Calculated properties

Q: What does r²SCAN give for the Cd1 Cl6 Rb2 Sn1 (10-10) surface (R-3, No. 148) (8.7 Å film)?
A: The electron affinity χ is 3.12 eV.

Task: estimate the SOGGA result for a (11-20) film of As2 Be1 K2 Rb2 (about 8 Å thick (on the ordered crystal's own axes), with Zn for the outermost Be).
Answer: electron affinity χ 2.49 eV

Q: What does PBEsol+D3(BJ) give for the (110) surface of Ga3PAs2 (Cmc21) (11.6 Å film)?
A: The electron affinity χ is 3.90 eV.

Q: What does LDA give for a sheet of ordered WS$_{1.5}$Te$_{0.5}$ (P2/m, No. 10) (1 layer) (remark: doubtful)?
A: The electron affinity χ is 3.53 eV.

Q: What does r²SCAN give for the (100) surface of In2Ga2AlSb5 (I-4m2) (8.9 Å film)?
A: The electron affinity χ is 3.93 eV.

Task: estimate the r²SCAN+rVV10 result for Pb substituting for Sc in a sheet of Sc2Se3 (1 in 14) (remark: doubtful).
Answer: electron affinity χ 6.19 eV

Task: estimate the PBEsol result for the F6 Pd1 Zn1 (11-20) surface (R-3, No. 148) (10.0 Å film).
Answer: electron affinity χ 7.77 eV

Task: estimate the HSE06 result for a titanium-on-tin substitution in a sheet of Hf1 S6 Sn1 Zr1 (1 in 4).
Answer: electron affinity χ 5.57 eV

Q: What does rMGGAC give for the ordered Ga$_{0.2}$Al$_{0.8}$P$_{0.4}$As$_{0.6}$ (11-20) surface (R3m, No. 160) (4.0 Å film)?
A: The electron affinity χ is 3.46 eV.

Task: estimate the PBEsol result for the Al1 As3 In4 N2 (11-20) surface (R3m, No. 160) (7.8 Å film).
Answer: electron affinity χ 4.55 eV

Task: estimate the r²SCAN+rVV10 result for the N2 O1 Ta1 Y1 (0 0 1) surface (Pnma, No. 62) (11.0 Å film).
Answer: electron affinity χ 2.97 eV

Q: What does HSEsol give for a sheet of germanium monosulfide (P3m1, No. 156) (2 layers) (remark: doubtful)?
A: The electron affinity χ is 4.90 eV.
Experimentally, GeS (Pnma) has an electron affinity of 4.11 eV (photoemission ionisation energy minus band gap).